Calculated properties

MS-B86bl predicts that Al2MoTi3 in P-3m1 (-1.5% uniaxial strain along [0001]) has a volume of 15.9 Å³/atom.

MACE-MPA-0+D3(BJ) (machine-learned potential) gives TiMoZrHfO8 in P222 (+1.6% uniaxial strain along [010]) a volume of 11.0 Å³/atom.

PBEsol+D3(BJ) gives C4H12I4N2 in P-1 a volume of 13.4 Å³/atom. Experiment gives it a volume of 14.31 Å³/atom (85 K, diffraction).

hybrid DFT (HSE06) predicts that Co2UGe2 in I4/mmm (remark: doubtful) has a volume of 16.0 Å³/atom. In experiments on Co2UGe2 (I4/mmm), the volume is 15.81 Å³/atom (diffraction).

DFT-PBEsol gives stannite SnCdCu2S4 (+1% uniaxial strain along [110]) a volume of 20.8 Å³/atom.

MEAM (force field) predicts that Cu6Ni in C2/m (+0.75% uniaxial strain along [010]) has a volume of 11.7 Å³/atom.

rSCAN predicts that In4PAs3 in Amm2 has a volume of 27.6 Å³/atom.

SevenNet-l3i5 (machine-learned potential) predicts that Cr3Mo2C2 in C2/m (-1.2% uniaxial strain along [100]) has a volume of 10.5 Å³/atom.

MACE-MPA-0 (machine-learned potential) gives wurtzite-kesterite ZnAg2SiS4 (+0.5% uniaxial strain along [001]) a volume of 21.5 Å³/atom.

optPBE-vdW predicts that Al4CuNb5 in P4/mmm has a volume of 16.6 Å³/atom.

DFT-PBEsol predicts that Ni4PdPt2 in C2/m (no spin) has a volume of 12.4 Å³/atom.

PET-OMat-S (machine-learned potential) predicts that Ni6Ti7 in R-3m (-0.75% biaxial strain in the (0001) plane) has a volume of 13.6 Å³/atom.

DFT (r2SCAN) predicts that Sn3AlAg6 in Cm has a volume of 20.3 Å³/atom.

SevenNet-l3i5 (machine-learned potential) gives Pd12WMg3 in P4/mmm a volume of 15.6 Å³/atom.

DFT-PBEsol gives Au3Y2Si in Pmm2 (+1% biaxial strain in the (100) plane) a volume of 20.4 Å³/atom.

DFT-PBEsol gives pyrochlore V2Lu2O7 (at 4 GPa) a volume of 10.7 Å³/atom.